Computed values

With HSE, we obtain for Al₆TeO₁₂ in R3̄ a computed Eg^dir of 5.682 eV. Calculations on YAu₂Ga₂ in P4/nmm with GGA-PBEsol yield a ρ of 10.77 g cm⁻³, a ⟨dNN⟩ of 2.649 Å, an a-axis length of 4.250 Å, a unit cell dimension c of 10.62 Å and an average Au-site bond length (first coordination sphere) of 2.551 Å. With MACE-MPA-0 (machine-learned potential), we obtain for Hf₄AuAsO₂ in P6̄m2 an elastic stiffness constant C44 of 63.33 GPa, a Hill-averaged Poisson ratio of 0.380, a longitudinal acoustic velocity (polycrystalline average) of 3.760 km/s, a transverse acoustic velocity vT in polycrystalline form of 1.653 km/s and a Debye temperature (elastic) of 221.2 K. Calculations on C15 Mg₂Gd with rSCAN yield an electronic DOS in a window of about ±0.2 eV centered on the Fermi energy of 0.937 states/eV per atom, a DOS spin polarization near EF of 16.28 % and a largest on-site spin moment of 7.191 Bohr magnetons. Calculations on Mg₆AgGa₂ in P6̄2m (on the lattice of Mg6CuGa2) with r²SCAN yield a compression modulus of 62 GPa. Calculations on wurtzite MgS with r²SCAN yield a computed Eg^dir of 4.162 eV. Calculations on Cu₂Al₃ in P3̄m1 with PBEsol+D3 yield an electronic DOS in a window of about ±0.2 eV centered on the Fermi energy of 0.257 states/eV per atom. With r²SCAN, we obtain for U₂RuGa₈ in P4/mmm (+2.4% uniaxial strain along [001], other dimensions held) (remark: not the ground state) an electronic DOS in a window of about ±0.4 eV centered on the Fermi energy of 0.524 states/eV per atom and a DOS spin polarization near EF of 19.47 %. Calculations on Ba2Mo2NO5 in P4/mmm with MACE-MPA-0 (machine-learned potential) yield a cell volume per atom of 14.2 Å^3/atom. With GGA-PBEsol, we obtain for Au₂InSn in R3m a cell volume per atom of 22.5 Å^3/atom. Calculations on Ni₂Cu₄Al in R3m with HSE03 yield a magnetization M of 0.17 Bohr magnetons per atom. With TASK, we obtain for Ni₅Si in Cmmm (no spin) an electronic DOS in a window of about ±0.4 eV centered on the Fermi energy of 1.128 states/eV per atom. Calculations on Ti5Te4 in I4/m (-0.8% biaxial strain in the (100) plane) with PET-OMat-S (machine-learned potential) yield a cell volume per atom of 21.6 Å^3/atom. Measurements on unstrained Ti5Te4 (I4/m) find a volume of 21.65 Å³/atom (diffraction). Calculations on Ag₃AuO₆ in P1 with HSE yield a computed energy gap of 1.69 eV. With HSEsol, we obtain for Ru₂CoSi in F4̄3m an electronic DOS in a window of about ±0.2 eV centered on the Fermi energy of 0.313 states/eV per atom, a DOS spin polarization near EF of 20.29 % and a largest on-site spin moment of 2.022 Bohr magnetons. Calculations on ordered In₀.₅Ga₀.₅N in P3̄m1 with MACE-MPA-0 (machine-learned potential) yield a cell volume per atom of 11.4 Å^3/atom.